{"compound": "TiIr3O8", "space_group": "Cmmm", "system": "+2% uniaxial strain along [001]", "method": "DFT (PBE)", "theoretical bandgap energy [eV]": 0.00}
{"compound": "ScIn2GaN4", "space_group": "P3m1", "system": "+1.2% biaxial strain in the (0001) plane", "method": "GLLB-SC", "directionally averaged hole effective mass (harmonic mean) [m0]": 0.464}
{"compound": "WSSe", "space_group": "P3m1", "measured": "WSSe (P3m1): optical gap = 1.89 eV (film, 1 layer, 4 K, reflectance contrast and photoluminescence)", "method": "HSE06@PBE", "theoretical bandgap energy [eV]": 0.93}
{"compound": "ordered GaP0.5Sb0.5", "space_group": "R3m", "system": "on the lattice of Ga2AsSb", "method": "PBE+D3(BJ)", "D(E) averaged from about 0.2 eV below to about 0.2 eV above E_F [states/eV per atom]": 0.060}